formula  symmetry  experiment  theory  volume [Å³ per atom]
rhombohedral Sb2Se3  R-3m  Sb2Se3 (Pnma): volume 26.92 Å³/atom (diffraction)  SevenNet-l3i5+D3(BJ) (machine-learned potential)  25.9